Calculated properties

Task: estimate the DFT-r2SCAN result for KAg2PSe4 (I-42m).
Answer: lowest optical phonon at the zone centre (negative if imaginary) 10.47 cm⁻¹

Task: estimate the vdW-DF2 result for TiPd2 (I4/mmm, no. 139) (+2% [100] uniaxial strain) (remark: without LO-TO splitting).
Answer: top optical phonon 189 cm-1

Q: What does DFT-HSE06 give for GaVO4 (P2/c, no. 13) (in the GaTaO4 lattice)?
A: The calculated smallest direct gap is 2.905 eV.

Q: What does DFT-r2SCAN give for La4SeS3F4 (Fmm2, no. 42)?
A: The mean distance from Se to its 12 nearest neighbours is 3.157 Å.

Q: What does DFT-PBEsol give for VAu5 (P2/m, no. 10) ((001)-plane biaxial strain: +0.75%)?
A: The volume is 16.7 Å³/atom.

Task: estimate the DFT-PBEsol result for TiW2Sb (P42/mmc).
Answer: phonon-limited resistivity at 300 K 29.0 μΩ cm

Q: What does PET-OMat-S (machine-learned potential) give for Cd8S6SeTe (R3m)?
A: The shear modulus (Hill average) is 16.40 GPa, the Young's modulus (Hill average) is 44.22 GPa, the elastic constant C11 is 73.81 GPa, the elastic constant C12 is 36.17 GPa, the elastic constant C13 is 33.63 GPa and the elastic constant C33 is 82.34 GPa.

Task: estimate the MACE-MPA-0 (machine-learned potential) result for SnGeSTe (R3m, no. 160).
Answer: elastic constant C44 15.84 GPa, Poisson's ratio (Hill average) 0.317, longitudinal speed of sound in a polycrystal 3.194 km/s, transverse speed of sound in a polycrystal 1.655 km/s and elastic Debye temperature 182.9 K

Task: estimate the rVV10 result for Mg2CdZnO4 (Pmmm, no. 47) (remark: without LO-TO splitting).
Answer: top optical phonon 533 cm-1

Task: estimate the rVV10 result for Re4S3Se5 (P3m1, no. 156).
Answer: volume 19.7 Å³/atom

Task: estimate the rVV10 result for Sn2PtS6 (P-31m).
Answer: volume 22.5 Å³/atom

Task: estimate the DFT-r2SCAN result for cubic TiC.
Answer: density of states within about 0.4 eV of the Fermi level 0.138 states/eV per atom, shear modulus (Hill average) 191.3 GPa, Young's modulus (Hill average) 461.6 GPa, highest zone-centre vibration of the computed cell 702.7 cm⁻¹, Poisson's ratio (Hill average) 0.207 and longitudinal speed of sound in a polycrystal 10.29 km/s
When it is measured, the shear modulus is 184 GPa, the Young's modulus is 430 GPa (whisker), the Poisson's ratio is 0.182 (rock salt) and the longitudinal speed of sound is 10.09 km/s (ceramic, 96% dense, pulse-echo ultrasonic).

Q: What does r2SCAN+rVV10 give for BaB2ZrS3O3 (P1, no. 1)?
A: The energy of formation is -2.26 eV/atom.

Task: estimate the DFT-r2SCAN result for TiTaMnNi (F-43m, no. 216) (+1% equibiaxial strain in (001), other strain components zero) (remark: without LO-TO splitting).
Answer: top optical phonon 259 cm-1

Q: What does DFT-PBEsol give for KGeSb (P63mc, no. 186)?
A: The volume is 31.1 Å³/atom.

Task: estimate the DFT-PBEsol result for Cd2Be4S5Se (R3m, no. 160).
Answer: elastic Debye temperature 390.6 K

Task: estimate the r2SCAN50 result for stannite Cu2ZnGeS4.
Answer: calculated band gap 4.75 eV
Measurements on it find a band gap of 2.25 eV (stannite, 300 K, direct).

Task: estimate the vdW-DF3-opt2 result for CaMg3Te4 (Pm-3m).
Answer: highest zone-centre vibration of the computed cell 217.9 cm⁻¹ and energy of mixing from CaTe and MgTe in the Fm-3m structure 36.62 meV/atom

Q: What does DFT-PBEsol give for Sc2Ti3N4 (P-3m1, no. 164) (remark: without LO-TO splitting)?
A: The top optical phonon is 612 cm-1.

Task: estimate the BEEF-vdW result for InSiTe3 (P-31m, no. 162).
Answer: calculated band gap 0.42 eV

Task: estimate the LDA (VWN) result for HfZr2S3Se3 (P3m1).
Answer: calculated smallest direct gap 1.141 eV

Q: What does DFT-HSE06 give for Sr2Ni3 (Immm, no. 71)?
A: The energy of formation is 0.09 eV/atom.

Q: What does GAM give for Pd6FeCoAg4 (I4/mmm, no. 139) (remark: not the ground state)?
A: The density of states within about 0.4 eV of the Fermi level is 0.723 states/eV per atom, the spin polarisation near the Fermi level is -54.46 % and the largest spin moment on one atom is 3.378 μB.

Task: estimate the DFT-r2SCAN result for Pt5Au (P4/mmm).
Answer: volume 15.6 Å³/atom

Q: What does LDA+U+SOC give for LaMo5 (P4/mmm)?
A: The density of states within about 0.2 eV of the Fermi level is 1.029 states/eV per atom.

Task: estimate the revTPSS result for B3 AlSb.
Answer: volume 29.5 Å³/atom
Experimentally, AlSb (F-43m) has a volume of 28.86 Å³/atom (diffraction).

Task: estimate the DFT-PBEsol result for BeCd2O3 (Imm2, no. 44).
Answer: energy of formation -1.49 eV/atom

Task: estimate the DFT-PBEsol result for Ga3AlSb2As2 (Pm, no. 6).
Answer: energy of formation -0.20 eV/atom

Task: estimate the DFT-PBEsol result for RhSn2 (I4/mcm) (+1% biaxial strain in the (110) plane).
Answer: density of states within about 0.2 eV of the Fermi level 0.410 states/eV per atom, energy relative to the unstrained cell 2.534 meV/atom and mean in-plane stress, positive in tension 2.066 GPa

Q: What does DFT-HSE06 give for Ba2LaRuO6 (R-3, no. 148) ((0001)-plane biaxial strain: -0.75%) (remark: not the ground state)?
A: The net moment is 0.30 μB/atom.

Task: estimate the PBEsol0 result for InAl2As2Bi (P3m1) (on the lattice of InAl2As2Sb).
Answer: calculated band gap 0.99 eV

Q: What does DFT-PBEsol give for Cs2PbF6 (P-3m1) (at 6 GPa) (remark: without LO-TO splitting)?
A: The top optical phonon is 514 cm-1.